r2SCAN meta-GGA gives Cu2Ca2Te3 (space group #164) a formation energy of -1.04 eV per atom.
r2SCAN meta-GGA predicts that VRu2Sb (space group #225) has a formation energy of -0.22 eV per atom.
r2SCAN meta-GGA predicts that AuCu4Pd5Ni2 (space group #51) has a formation energy of -0.08 eV per atom.
r2SCAN+rVV10 gives BiYO (space group #2) a formation energy of -2.43 eV per atom.
r2SCAN meta-GGA predicts that Ga3Fe (space group #194) has a formation energy of 0.04 eV per atom. In experiments on Ga3Fe (P42/mnm), the formation enthalpy is -99.2 kJ/mol (powder, 298 K, direct synthesis calorimetry).
r2SCAN meta-GGA predicts that LaO2H (space group #11) has a formation energy of -2.78 eV per atom.
r2SCAN meta-GGA predicts that PbGeF6 (space group #148) has a formation energy of -2.67 eV per atom.
r2SCAN meta-GGA gives Co2FeTi3N (space group #227) a formation energy of -0.79 eV per atom.
r2SCAN meta-GGA predicts that NaAu3Sn4 (space group P63mc) has a formation energy of -0.19 eV per atom.
r2SCAN meta-GGA gives Mo4YN5 (space group #51) a formation energy of -0.85 eV per atom.
r2SCAN+rVV10 predicts that SnMoO5 (space group P21) has a formation energy of -2.00 eV per atom.
r2SCAN meta-GGA gives WTl2Se4 (space group #62) a formation energy of -0.48 eV per atom.